Task: estimate the WC result for HfN (F-43m) (remark: doubtful: it includes the strain energy of another functional's geometry).
Answer: relative energy E_rel (reference: P63/mmc structure) 297.7 meV atom⁻¹

Q: What does GGA-PBE give for orthorhombic Ba3HfTi2O9 (Pmm2) (+0.8% axial strain in the [010] direction)?
A: The V/N is 13.9 A^3/atom.

As measured, unstrained SiO2 (P42/mnm) has a volume of 7.75 Å³/atom (diffraction).
Task: estimate the BKS (force field) result for stishovite (SiO2) (-3.6% axial strain in the [110] direction).
Answer: V/N 7.5 A^3/atom

Task: estimate the GGA-PBEsol result for tetragonal MgAg2GeTe4 (I-4).
Answer: V/N 30.9 A^3/atom

Task: estimate the GGA-PBE result for orthorhombic TaNbAsP (Imm2) (under biaxial strain of +1% in the (100) plane, other dimensions fixed) (remark: doubtful: the k-mesh, or the interpolation on it, may be too coarse).
Answer: mean density of states in a window of roughly ±0.2 eV centred on EF 0.154 states/eV per atom

Task: estimate the PET-OMat-S (machine-learned potential) result for hexagonal TaMoN2 (P-6m2).
Answer: bulk modulus B 353 GPa

In experiments on SnSSe (alloy, P-3m1), the band gap is 1.59 eV (nanostructure, diffuse reflectance).
Q: What does HSE give for Janus SnSSe (P3m1)?
A: The theoretical electronic band gap is 1.48 eV.

Q: What does PET-OMat-S (machine-learned potential) give for orthorhombic Ti3NbCo12 (Cmmm)?
A: The V/N is 11.6 A^3/atom.

Task: estimate the GGA-PBE result for Cs2ClBr (R-3m).
Answer: elastic stiffness constant C33 16.17 GPa, elastic stiffness constant C44 8.40 GPa, Poisson's ratio from the Hill-averaged bulk and shear moduli 0.273, longitudinal sound speed in the polycrystalline material 2.391 km s⁻¹, transverse wave speed cT in a polycrystalline solid 1.336 km s⁻¹ and Debye temperature from elastic constants 121.7 K

Q: What does GGA-PBEsol give for orthorhombic TaWMo4P6 (Pmm2)?
A: The V/N is 14.4 A^3/atom.

Task: estimate the GGA-PBE result for orthorhombic Fe2PtNi (Cmmm) (-1% axial strain in the [001] direction).
Answer: net magnetization 1.61 Bohr magnetons per atom

Task: estimate the SevenNet-0 (machine-learned potential) result for tetragonal In2PSb (P4/mmm).
Answer: frequency of the lowest Γ-point optical mode (negative values denote imaginary frequencies) -88.04 cm-1

Task: estimate the GGA-PBE result for Ti2NbVO8 (C2/m).
Answer: mean density of states in a window of roughly ±0.4 eV centred on EF 0.360 states/eV per atom, near-EF spin polarization 75.38 % and largest local spin magnetic moment μ_spin 1.552 μB

Q: What does PET-OMat-S (machine-learned potential) give for rhombohedral Zr2NbMoC4 (R3m)?
A: The enthalpy of formation is -0.59 eV atom⁻¹.

Measurements on LaGaO3 (R-3c) find a volume of 11.91 Å³/atom (diffraction).
Task: estimate the GGA-PBE result for rhombohedral perovskite LaGaO3.
Answer: V/N 12.2 A^3/atom

Q: What does HSEsol give for a freestanding sheet of HfSe2?
A: The electron affinity is 4.89 eV.